- Lu2S3 (space group R-3c), (0001) surface, 12.0 Å film: HSE06@PBE calculated band gap 3.30 eV [lab value: bulk Lu2S3 (R-3c): band gap = 3.44 eV (295 K, optical absorption edge)]